Calculated properties

compound  space group  case  functional  remark  result  expt.
Cu3Au-type TiPt3  -  -1% [110] uniaxial strain  GGA-PBEsol  doubtful  mean density of states in a window of roughly ±0.2 eV centred on E_F 0.445 states/eV per atom; Fermi-surface average of v_F 2.455 10⁵ m/s  -
MnGe  P213  -2% biaxial strain in the (111) plane  GGA-PBEsol  -  mean density of states in a window of roughly ±0.2 eV centred on E_F 0.824 states/eV per atom; near-E_F spin polarization 6.49 %; maximum spin magnetic moment on a single atom 1.869 μ_B; elastic strain energy 8.997 meV atom⁻¹; mean biaxial stress (tension positive) -5.360 GPa  unstrained MnGe (B20 cubic, P213): ordered moment = 1.83 μB (for Mn, 10 K, neutron powder diffraction)